DFT results

Ba6Y2Fe4O15 in No. 13 was studied in HSE06, where its calculated lowest direct bandgap equals 4.07 eV.
As2Se2S in No. 2 was studied in HSE06, where its calculated lowest direct bandgap equals 1.18 eV and its calculated Eg^SOC equals 1.10 eV. Measurements on As2Se2S (amorphous) find an optical gap of 1.94 eV.
NiGa2O4 in R3m was studied in HSE06, where its calculated lowest direct bandgap equals 2.95 eV. Experimentally, NiGa2O4 (alloy, Fd-3m) has a band gap of 3.8 eV (film, spectroscopic ellipsometry).
KSrNpBr6 in No. 163 was studied in r2SCAN+rVV10, where its calculated lowest direct bandgap equals 1.95 eV and its calculated Eg^SOC equals 1.87 eV.
Within HSE06, Pb3Si2B6O16 in No. 2 is found to have a calculated lowest direct bandgap of 5.29 eV, a calculated Eg^SOC of 4.79 eV and a calculated SOC-corrected minimum direct gap of 4.79 eV.
C12H18Br4 in No. 9 was studied in HSE06, where its calculated lowest direct bandgap equals 5.37 eV and its calculated Eg^SOC equals 5.34 eV.
Within HSE06, NaLi2PdCl6 in No. 1 is found to have a calculated lowest direct bandgap of 1.89 eV.
Within r2SCAN, Sr3MgIrO6 in R-3c is found to have a calculated lowest direct bandgap of 0.22 eV.